Simulation summary

Compound; Symmetry; System; Method; Remark; Result; expt.
o-HfO₂; Pca2₁; +1.2% shear strain between [100] and [010]; BEEF-vdW; -; computed smallest direct gap 4.648 eV; unstrained HfO2 (monoclinic, P21/c): smallest direct gap = 5.61 eV (powder, 300 K, diffuse reflectance)
In2AlSbAs2; Cm; -; DFT-HSE06; -; "computed smallest direct gap 0.730 eV; hole mass (harmonic mean over directions) 0.123 m_e"; -
ordered Sc₀.₂₅In₀.₅Al₀.₂₅N; R3m; -; DFT-PBEsol; -; computed smallest direct gap 1.676 eV; -
NaLiSrSiO₄; I-4; -2% biaxial strain in the (001) plane; DFT-HSE06; -; computed smallest direct gap 6.829 eV; -
KTlH₂F₄; I422; -; MS1; -; computed smallest direct gap 5.613 eV; -
Y₄N₂S₂Se; C2/m; -; DSH+SOC; -; computed smallest direct gap 2.849 eV; -
CaPbC₄N₄S₄; C2; -; DD-r2SCANH; -; computed smallest direct gap 4.878 eV; -
GaZn₂SbSO₅; P1; -; r2SCAN+D3(BJ); -; computed smallest direct gap 1.072 eV; -
magnesium zinc tungsten nitride (MgZn₂WN₄); I-42m; -; DFT-HSE06; -; computed smallest direct gap 3.564 eV; -
aluminum nitride (AlN); P4₂/mnm; -1% biaxial strain in the (110) plane; DFT-HSE06; -; computed smallest direct gap 5.366 eV; AlN (F-43m): smallest direct gap = 5.93 eV (film, spectroscopic ellipsometry)
barium hafnium sulfide (Ba₂HfS₄); I4/mmm; -; AM05; -; computed smallest direct gap 0.898 eV; -
strontium hafnium oxide (SrHfO₃); C2/m; -; PBE0+SOC; -; computed smallest direct gap 6.016 eV; SrHfO3 (Pnma): band gap = 6.1 eV (film, spectroscopic ellipsometry)
SrO2; Cmcm; -3% uniaxial strain along [100]; GAM; -; computed smallest direct gap 2.771 eV; -
ordered Ga₀.₅Al₀.₅As₀.₅Sb₀.₅; P3m1; at 8 GPa; DFT-HSE06; -; computed smallest direct gap 1.190 eV; -
hafnium zirconium titanium sulfide (HfZrTiS₆); Cm; +2.4% uniaxial strain along [010]; rev-vdW-DF2; -; computed smallest direct gap 0.519 eV; -
ordered Mg₀.₈Zn₀.₂S₀.₆Se₀.₄; R3m; +1% biaxial strain in the (0001) plane; DFT-PBEsol; -; computed smallest direct gap 2.099 eV; -
beryllium copper iodide (BeCu₂I₄); I-42m; -; DFT-HSE06; -; computed smallest direct gap 3.719 eV; -
BeZnTe2; P3m1; -; r2SCAN+D3(BJ); -; computed smallest direct gap 2.351 eV; -
Cd₇S₃SeTe₃; R3m; -; r2SCAN0+SOC; -; computed smallest direct gap 1.273 eV; -
Sn3GeS2Se6; P3m1; +1.6% biaxial strain in the (0001) plane, other dimensions held; HSE06+D3(BJ); -; "computed smallest direct gap 1.197 eV; energy relative to the unstrained cell 5.770 meV/atom; mean in-plane stress, positive in tension 2.466 GPa"; -
ordered In₀.₂Ga₀.₆Al₀.₂Sb; R3m; -1% biaxial strain in the (0001) plane; DFT-HSE06; -; computed smallest direct gap 0.520 eV; -
indium gallium arsenide (In₅GaAs₆); P-4m2; on the lattice of In5GaP6; DFT-HSE06; -; computed smallest direct gap 1.131 eV; -
Ga3As2Sb; P63mc; -; DFT-HSE06; -; computed smallest direct gap 0.306 eV; -
PbZn₃SSe₃; P3m1; -; DFT-HSE06; -; computed smallest direct gap 2.057 eV; -
ordered In₀.₂Ga₀.₂Al₀.₆Sb; R3m; -; DFT-r2SCAN; -; computed smallest direct gap 0.474 eV; -
BaSr₄N₂O₂; C2/m; -; PBEsol0; -; computed smallest direct gap 2.157 eV; -
Cu₂ZnGeTe₄; I-4; -1.5% biaxial strain in the (001) plane; revM06; doubtful; computed smallest direct gap 2.455 eV; -
ordered HgSn₀.₅Ge₀.₅P₂; I-4; -; PBE0-1/3; -; computed smallest direct gap 1.831 eV; -
Sr3Ca3SnS8; R-3m; -; DFT-HSE06; -; computed smallest direct gap 2.107 eV; -
Cd3HgZn2Te6; P3m1; at 0.5 GPa; DFT-r2SCAN; -; computed smallest direct gap 0.706 eV; -
WMoS4; P-6m2; +1.5% biaxial strain in the (0001) plane; N12-SX; -; computed smallest direct gap 1.754 eV; unstrained WMoS4 (alloy, P63/mmc): smallest direct gap = 1.92 eV (80 K, reflectance)
Ba₂InPO₆; Fm-3m; +2.25% biaxial strain in the (001) plane, other dimensions held; DFT-PBEsol; doubtful: the gap is so narrow that the bands may be crossed or inverted; computed smallest direct gap 0.125 eV; -